According to DD-r2SCANH, a V_La (q = 0) center (site 1 of 4) in H-type La2Si2O7 (44-atom host supercell) has a computed widest gap in the density of states around E_F of 4.140 eV, a computed E_LUMO − E_HOMO of 1.702 eV, a net μ_spin per cell of 3 Bohr magnetons and a highest spin magnetic moment among all atomic sites of 0.718 Bohr magnetons.

According to DFT (LDA), C substituting for N (next to 3 Mg and 3 Mo) in MgZnMo2N4 (P-3m1) (1 in 16) has a computed widest gap in the density of states around E_F of 0.509 eV and a computed E_LUMO − E_HOMO of 0.000 eV.

Experimentally, ZrS3 (P21/m) has an optical gap of 2.17 eV (monoclinic, single crystal, optical transmission). According to vdW-DF-cx, ZrS3 (P21/m, monoclinic) has a computed widest gap in the density of states around E_F of 1.024 eV and a computed E_LUMO − E_HOMO of 1.024 eV.

At the vdW-DF2 level, Ba2LaRuO6 (R-3, rhombohedral) (remark: not the ground state) shows a computed widest gap in the density of states around E_F of 0.334 eV and a computed E_LUMO − E_HOMO of 0.334 eV.

As measured, undoped Cu2HgGeS4 (high-temperature orthorhombic, Pmn21) has a band gap of 1.6 eV. At the hybrid DFT (HSE06) level, Cd substituting for Cu in stannite Cu2HgGeS4 (I-42m) (1 in 8) shows a computed widest gap in the density of states around E_F of 0.865 eV and a computed E_LUMO − E_HOMO of 0.000 eV.

Experimentally, undoped SrTiO3 (perovskite, I4/mcm) has a band gap of 3.26 eV (single crystal, 3 K, optical absorption). At the DD-r2SCANH level, an O_i (q = 0) center in tetragonal SrTiO3 (40-atom host supercell) shows a computed widest gap in the density of states around E_F of 3.868 eV and a computed E_LUMO − E_HOMO of 3.868 eV.

At the hybrid DFT (HSE06) level, ordered Ga0.25Al0.75P0.25Sb0.75 (Amm2, orthorhombic) shows a computed widest gap in the density of states around E_F of 0.851 eV and a computed E_LUMO − E_HOMO of 0.851 eV.

According to hybrid DFT (HSE06), a neutral Li interstitial in Ca5As4P4 (C2/m) (26-atom cell) has a computed widest gap in the density of states around E_F of 1.561 eV and a computed E_LUMO − E_HOMO of 0.000 eV.

Experimentally, YNbO4 (C2/c) has a band gap of 4.1 eV. At the r2SCAN0 level, fergusonite YNbO4 shows a computed widest gap in the density of states around E_F of 6.384 eV and a computed E_LUMO − E_HOMO of 6.384 eV.

At the PBE0-1/3 level, a neutral Ge-on-Si antisite (site 3 of 8) in GeSi8C (Cm) (60-atom cell) shows a computed widest gap in the density of states around E_F of 1.376 eV and a computed E_LUMO − E_HOMO of 1.376 eV.

According to DFT (PBEsol), a Te_Zn (q = 0) center (site 6 of 7) in ordered Cd0.125Zn0.875Se0.125Te0.875 (P1, triclinic) (32-atom host supercell) has a computed widest gap in the density of states around E_F of 0.428 eV and a computed E_LUMO − E_HOMO of 0.428 eV.

When undoped BaNb2O6 (C2221) is measured, the band gap is 3.77 eV (powder, diffuse reflectance). At the r2SCAN+D3(BJ)-ATM level, a Ru_Nb center in BaNb2O6 (Pbam, orthorhombic) (substitution level 1/8) shows a computed widest gap in the density of states around E_F of 1.408 eV and a computed E_LUMO − E_HOMO of 1.408 eV.

At the hybrid DFT (HSE06) level, Cd2HgO3 (R-3m, rhombohedral) shows a computed widest gap in the density of states around E_F of 1.364 eV and a computed E_LUMO − E_HOMO of 1.364 eV.

At the TPSSh level, an As_Sb (q = 0) center in ordered In0.25Al0.75As0.75Sb0.25 (R3m, rhombohedral) (32-atom host supercell) shows a computed widest gap in the density of states around E_F of 1.241 eV and a computed E_LUMO − E_HOMO of 1.241 eV.

When undoped CaSnO3 (R-3) is measured, the band gap is 4.4 eV (powder, optical absorption). At the hybrid DFT (HSE06) level, a Cu_Sn center in CaSnO3 (R-3, rhombohedral) (substitution level 1/6) shows a computed widest gap in the density of states around E_F of 2.165 eV, a computed E_LUMO − E_HOMO of 0.000 eV, a net μ_spin per cell of 1 Bohr magnetons and a highest spin magnetic moment among all atomic sites of 0.711 Bohr magnetons.

Measurements on undoped CuSbS2 (Pnma) find a band gap of 1.5 eV (approximate). According to DFT (r2SCAN), an I_S center (4-fold site) in chalcostibite CuSbS2 (Pnma, orthorhombic) (x_I = 6.25%) has a computed widest gap in the density of states around E_F of 0.578 eV and a computed E_LUMO − E_HOMO of 0.000 eV.

According to hybrid DFT (HSE06), CrF5 (C2/c, monoclinic) (remark: doubtful) has a computed widest gap in the density of states around E_F of 2.425 eV.

At the hybrid DFT (HSE06) level, I substituting for Br in Cs2PbGeBr6 (I4/mmm) (1 in 18) shows a computed widest gap in the density of states around E_F of 1.756 eV and a computed E_LUMO − E_HOMO of 1.756 eV.

In the lab, undoped RuAl2 (Fddd) shows a band gap of 0.3 eV (polycrystal, 95% dense, Arrhenius fit of resistivity above 500 K). At the hybrid DFT (HSE06) level, a Mg_Ru center in RuAl2 (I4/mmm, tetragonal) (substitution level 1/9) shows a computed widest gap in the density of states around E_F of 0.486 eV and a computed E_LUMO − E_HOMO of 0.486 eV.

At the rVV10 level, an I_Se center (site 4 of 4) in ordered Hf0.5Zr0.5SSe (P3m1, trigonal) (substitution level 1/16) shows a computed widest gap in the density of states around E_F of 0.424 eV and a computed E_LUMO − E_HOMO of 0.000 eV.

At the hybrid DFT (HSE06) level, Cu substituting for Cd in Mg2Cd2Se3Te (C2) (25% Cu) shows a computed widest gap in the density of states around E_F of 1.917 eV and a computed E_LUMO − E_HOMO of 0.000 eV.

According to DFT (LDA), a neutral C vacancy (5-fold site) in CsNaC2 (Pbcm) (32-atom cell) (remark: doubtful: a label or description may not fit the structure that was computed) has a computed widest gap in the density of states around E_F of 0.980 eV and a computed E_LUMO − E_HOMO of 0.215 eV.

Experiment gives Tl3NbS4 (I-43m) an optical gap of 2.5 eV (optical transmittance edge). According to HISS, Tl3NbS4 (I-43m, cubic) has a computed widest gap in the density of states around E_F of 3.401 eV and a computed E_LUMO − E_HOMO of 3.401 eV.

At the r2SCAN+rVV10 level, a V_As (q = 0) center (site 3 of 4) in BeAs2 (P21/c, monoclinic) (48-atom host supercell) shows a computed widest gap in the density of states around E_F of 0.231 eV and a computed E_LUMO − E_HOMO of 0.231 eV.

According to DD-RSH-CAM, a Sb_Ni center in H2NiC2N4 (Pnnm, orthorhombic) (substitution level 1/4) (remark: doubtful) has a computed widest gap in the density of states around E_F of 1.927 eV.

In experiments on undoped MgSiO3 (enstatite, Pbca), the band gap is 8.8 eV (300 K, normal-incidence specular reflectance). At the mBJ level, S substituting for O (site 1 of 4) in MgSiO3 (Imm2) (1 in 18) shows a computed widest gap in the density of states around E_F of 5.086 eV and a computed E_LUMO − E_HOMO of 5.086 eV.

According to DD-r2SCANH, Ru substituting for Ta in TaVO5 (Pnma) (1 in 4) (remark: doubtful: the moment doesn't fit the electron count, so bands are partly filled on this k-mesh) has a computed widest gap in the density of states around E_F of 0.863 eV, a computed E_LUMO − E_HOMO of 0.000 eV, a net μ_spin per cell of 2 Bohr magnetons and a highest spin magnetic moment among all atomic sites of 1.433 Bohr magnetons.

According to hybrid DFT (HSE06), BaInCrF6 (P3m1) has a computed widest gap in the density of states around E_F of 4.020 eV, a computed E_LUMO − E_HOMO of 4.020 eV and a highest spin magnetic moment among all atomic sites of 2.859 Bohr magnetons.

When undoped CeTi2O6 (C2/m) is measured, the band gap is 2.7 eV. At the DD-RSH-CAM level, a neutral F interstitial in CeTi2O6 (P-31m) (27-atom cell) shows a computed widest gap in the density of states around E_F of 3.763 eV, a computed E_LUMO − E_HOMO of 3.763 eV, a net μ_spin per cell of 1 Bohr magnetons and a highest spin magnetic moment among all atomic sites of 0.563 Bohr magnetons.

According to DFT (LDA), Ge6SSe4Te (P1) has a computed widest gap in the density of states around E_F of 0.264 eV and a computed E_LUMO − E_HOMO of 0.264 eV.

Experimentally, CaO (Fm-3m) has an optical gap of 6.9 eV (at an unstated temperature). According to r2SCAN+D3(BJ)-ATM, rock-salt CaO (Fm-3m, cubic) has a computed widest gap in the density of states around E_F of 4.196 eV and a computed E_LUMO − E_HOMO of 4.196 eV.

According to DFT (LDA), CaCu2O4 (Pmna, orthorhombic) has a computed widest gap in the density of states around E_F of 0.777 eV and a computed E_LUMO − E_HOMO of 0.777 eV.